Computed values

MgZnTe2 (P-4m2) (-2.4% uniaxial strain along [001]) was studied in LDA, where its volume equals 29.4 Å3/atom.
Within sX-LDA, Sc2AlN3 (P-3m1) (+0.8% biaxial strain in the (0001) plane) is found to have a calculated bandgap energy of 1.20 eV.
Within mBEEF, ScPdP (F-43m) is found to have a me* of 0.82 mₑ.
Within GW (G0W0@HSE06), zinc-blende BeSe (F-43m) (-1.2% biaxial strain in the (111) plane) is found to have a calculated bandgap energy of 4.05 eV. Experiment gives unstrained BeSe (F-43m) a band gap of 4.2 eV.
Ca3SbBr2Cl (P4/mmm) was studied in MACE-MPA-0 (machine-learned potential), where its transverse sound velocity vt of the polycrystalline aggregate equals 2.597 km s⁻¹ and its Debye temperature from elastic constants equals 269.1 K.
Within r2SCAN, BeZnSi2Sb4 (I-4) is found to have an elastic constant C33 of 98.44 GPa, an elastic constant C44 of 49.32 GPa, a maximum zone-centre vibrational frequency of the computational cell of 469.1 cm⁻¹, a Poisson's ratio (Hill) of 0.228, a longitudinal wave speed cL in a polycrystal of 4.775 km s⁻¹ and a transverse sound velocity vt of the polycrystalline aggregate of 2.834 km s⁻¹.
Mg3Pt2PdGa3 (P-62m) was studied in HSE06, where its calculated bandgap energy equals 0.00 eV.
Within HSE06, Ta2Nb4Mo3W3 (I4/mmm) is found to have a calculated bandgap energy of 0.00 eV.
InBiS2 (C2/m) was studied in SevenNet-l3i5 (machine-learned potential), where its formation energy per atom equals -0.43 eV atom⁻¹.
VPt2Ni2 (C2/m) was studied in HSE06, where its formation energy per atom equals -0.29 eV atom⁻¹.
Mg2CdZn2Se5 (I-4m2) was studied in optB86b-vdW, where its calculated bandgap energy equals 1.46 eV.
Within LDA, TaRuAs (F-43m) (remark: without LO-TO splitting) is found to have a maximum zone-center phonon frequency (no LO-TO splitting) of 253 cm⁻¹.
MgCd2ZnSe4 (R3m) was studied in SevenNet-0 (machine-learned potential), where its softest optical mode frequency at q = 0 (negative if unstable) equals 30.86 cm⁻¹.
Within LDA, ZrZnIn2 (P4/mmm) is found to have a density of states N(E) averaged over approximately EF ± 0.4 eV of 0.310 states/eV per atom.
MnZn3O4 (P-43m) was studied in HSE06, where its compression modulus equals 138 GPa.
CdZnSnSe4 (I-4) (+2% biaxial strain in the (001) plane) was studied in r2SCAN, where its out-of-plane strain normal to (001) equals -2.264 %.
sodium silicide (NaSi) (P3m1) was studied in r2SCAN+D3(BJ), where its volume equals 25.4 Å3/atom. Experiment gives NaSi (C2/c) a volume of 24.23 Å³/atom (293 K, diffraction).
Rb2NaLiS2 (P-4m2) was studied in PBEsol, where its formation energy per atom equals -1.14 eV atom⁻¹.
LaTi2Ga2 (I4/mmm) was studied in PET-OMat-S (machine-learned potential), where its softest optical mode frequency at q = 0 (negative if unstable) equals 113.2 cm⁻¹.
YScF6 (Fm-3m) (on the lattice of YGaF6) was studied in MS-B86bl, where its calculated direct band gap equals 7.778 eV.
Within PBEsol, Si3GeC6 (Cm) (+1.5% biaxial strain in the (100) plane) is found to have an E_strained − E_unstrained of 6.652 meV per atom and a mean in-plane stress σ∥ (positive = tensile) of 6.906 GPa.
Within HSE06, CaAu4Sb (F-43m) (on the lattice of SrAu4Sb) is found to have a density of states N(E) averaged over approximately EF ± 0.2 eV of 0.366 states/eV per atom.
Within HSE06+D3(BJ), W2Ti2S7Se (P3m1) (+1.5% biaxial strain in the (0001) plane) is found to have a volume of 18.1 Å3/atom.
brannerite-type copper metavanadate (C2/m) was studied in r2SCAN, where its net magnetization equals 0.11 μ_B/atom.
Within PBEsol+DMFT, A15 Nb3Bi is found to have a largest long-lived d-shell local moment in the paramagnetic state of 0.007 μ_B, a largest instantaneous d-shell magnetic moment of 1.743 μ_B and a quasiparticle mass renormalisation of 1.113.
Cs2MgI4 (I4/mmm) was studied in r2SCAN+D3(BJ)-ATM, where its directionally averaged hole effective mass (harmonic mean) equals 0.900 mₑ and its maximum zone-centre vibrational frequency of the computational cell equals 171.7 cm⁻¹.
Within HSE06, RuAlCl6 (R-3m) (remark: not the ground state) is found to have a largest local spin magnetic moment μ_spin of 0.868 μ_B.
Within r2SCAN, Ga5AlP4Sb2 (Pmm2) (-0.75% biaxial strain in the (001) plane) is found to have a softest optical mode frequency at q = 0 (negative if unstable) of 52.38 cm⁻¹.
Within GFN1-xTB (tight binding), W2MoS6 (Cm) (+2.4% biaxial strain in the (001) plane) (remark: doubtful: it relaxed to a cell whose proportions differ from the given one's by over 8%) is found to have a calculated direct band gap of 1.684 eV.
RbLi2Sb (R-3m) was studied in WC, where its me* equals 0.18 mₑ.
Within DD-RSH-CAM, ZnSeF (C2) (+0.8% biaxial strain in the (001) plane) is found to have a calculated bandgap energy of 3.97 eV.
KNaTeBr6 (P312) was studied in LDA, where its compression modulus equals 18 GPa.